orthorhombic HfZr₂N₃ (hafnium zirconium nitride) in Immm, #71 by r2SCAN => DOS within ~0.4 eV of EF 0.309 states/eV per atom
Mn5Si3-type V₅Si₃, neutral interstitial C atom, supercell of 32 atoms by PBE => DOS within ~0.4 eV of EF 0.810 states/eV per atom
α-Fe, Mo on a lattice site, 1 of 32 replaced by r2SCAN (remark: doubtful) => DOS within ~0.4 eV of EF 0.701 states/eV per atom, spin polarization ratio near the Fermi energy -41.76 %, total spin moment per cell 77.31 μ_B, largest local spin magnetic moment μ_spin 2.772 μ_B
orthorhombic Co₄GeSi₃ in Amm2, #38 by AM05 => DOS within ~0.4 eV of EF 0.758 states/eV per atom, spin polarization ratio near the Fermi energy -4.78 %, largest local spin magnetic moment μ_spin 0.355 μ_B
orthorhombic NbW₃Se₈ (niobium tungsten selenide) in Pmm2, #25, P-for-Se substitution (site 1 of 4), dopant: P, 12.5% by rev-vdW-DF2 => DOS within ~0.4 eV of EF 0.492 states/eV per atom
hexagonal HfNb₅N₆ (hafnium niobium nitride) in P-6m2, #187 by PBE => DOS within ~0.4 eV of EF 0.248 states/eV per atom
trigonal NbMoS₂Se₂ in P3m1, #156, W-for-Mo substitution, 1 of 4 replaced by r2SCAN+D3(BJ) (remark: doubtful) => DOS within ~0.4 eV of EF 0.369 states/eV per atom
orthorhombic intermetallic NbWAl₆ in Cmmm, #65, Sn-for-Al substitution (site 1 of 3), 1 of 24 replaced by PBE+rVV10L (remark: doubtful) => DOS within ~0.4 eV of EF 0.387 states/eV per atom
layered perovskite Sr₂VO₄, neutral vanadium self-interstitial, supercell of 35 atoms by r2SCAN => DOS within ~0.4 eV of EF 0.212 states/eV per atom, spin polarization ratio near the Fermi energy 98.07 %, total spin moment per cell 10 μ_B, largest local spin magnetic moment μ_spin 1.430 μ_B
Ti2Ta3Nb2C7 in R3m, B substituting for C (site 3 of 7), 4.76% B by PBE => DOS within ~0.4 eV of EF 0.303 states/eV per atom
trigonal intermetallic Pt₂Ga₃ in P-3m1, #164, Cd-for-Ga substitution (6-fold site), dopant: Cd, 3.7% by r2SCAN => DOS within ~0.4 eV of EF 0.220 states/eV per atom
trigonal Li₁₈Si₃Ge₅ in P3m1, #156 by r2SCAN => DOS within ~0.4 eV of EF 0.195 states/eV per atom
monoclinic intermetallic Ag₃Cu₃Sn₂ in Pm, #6, Cd-for-Ag substitution (site 1 of 3), dopant: Cd, 16.7% by PBE+D3(BJ) => DOS within ~0.4 eV of EF 0.244 states/eV per atom
GeFe2O4 in Fd-3m by PBEsol => DOS within ~0.4 eV of EF 0.459 states/eV per atom, spin polarization ratio near the Fermi energy -98.85 %, largest local spin magnetic moment μ_spin 3.560 μ_B; vs measured: ordered moment 4.05 μB (for Fe, the largest amplitude of a modulated moment, at 1.8 K, by neutron diffraction, on a powder)
tetragonal intermetallic LiBi in P4/mmm, #123, Zn-for-Li substitution, dopant: Zn, 25% by LAK => DOS within ~0.4 eV of EF 0.343 states/eV per atom
cubic intermetallic Li₃LaAg₄ in Im-3m, #229 by PBEsol => DOS within ~0.4 eV of EF 0.455 states/eV per atom